Calculated properties

| Formula | Space group | System | Theory | Remark | Calculated E_g^dir [eV] | measured |
|---|---|---|---|---|---|---|
| InAl4PSb4 | I-4 | (100) surface, 14.4 Å film | HSE06 | - | 1.070 | - |
| tetragonal Ge | P4_32_12 | - | WC | - | 0.419 | - |
| (0 1 0) monoclinic CdSr2TeO6 surface | C2/m | 11.5 Å thick film | LDA | - | 1.362 | bulk CdSr2TeO6 (P21/c): band gap = 3.8 eV (powder, diffuse reflectance) |
| Zr2N2O | C2/m | (010) surface, 4.3 Å film | HSE12s | - | 3.570 | - |
| trigonal Bi2AcLi2Rb | P-3m1 | - | HSE06 | - | 1.236 | - |
| CdHgS2 | P-4m2 | (100) surface, 6.2 Å film | HISS | - | 2.475 | - |
| (0 1 0) monoclinic GaZnAgS3 surface | Cm | 3.8 Å thick film | HSE06 | - | 3.332 | - |
| BaPdO3 | C2/m | - | HSE06 | - | 3.543 | - |
| (11-20) trigonal Na2RbCs3As2 surface | P3m1 | 5.4 Å thick film | WC | - | 0.374 | - |
| (1 1 0) orthorhombic PdRb2F3Br surface | Amm2 | 5.4 Å thick film | HSE06 | doubtful: the cells may differ in a second way, such as a distortion that only some of them made, so their differences needn't come from the stated change | 3.370 | - |
| (1 0 0) matlockite-type BaFI surface | - | 9.2 Å thick film | HSE06 | - | 4.583 | - |
| (0 1 0) orthorhombic-I ZrO2 surface | - | 5.0 Å thick film | PBEsol | - | 3.722 | bulk ZrO2 (monoclinic, P21/c): smallest direct gap = 5.3 eV (electron energy loss spectroscopy) |
| MgZn4S3Te2 | R3m | (11-20) surface, 6.0 Å film | HSE03 | - | 2.890 | - |
| (1 1 0) tetragonal ordered Mg0.5Zn0.5S surface | I-42d | 9.8 Å thick film | HISS | - | 4.528 | - |
| monoclinic Y4N2STe2 | C2/m | - | vdW-DF-cx | - | 0.903 | - |
| (0 1 0) monoclinic SrCO3 surface | P2_1/m | 7.6 Å thick film | PBEsol | - | 4.017 | - |